How well do first-principles methods describe KZn13 (Fm-3c)?

Volume. Experiment gives 16.94 Å³/atom (diffraction). Calculations give 16 Å³/atom with r²SCAN, 15.86 Å³/atom with PBEsol and 17.01 Å³/atom with SevenNet-l3i5 (machine-learned potential).

Lattice constant a. Experiment gives 12.36 Å (X-ray powder diffraction) and 12.335 Å (D2_3). Calculations give 12.11 Å with PBEsol.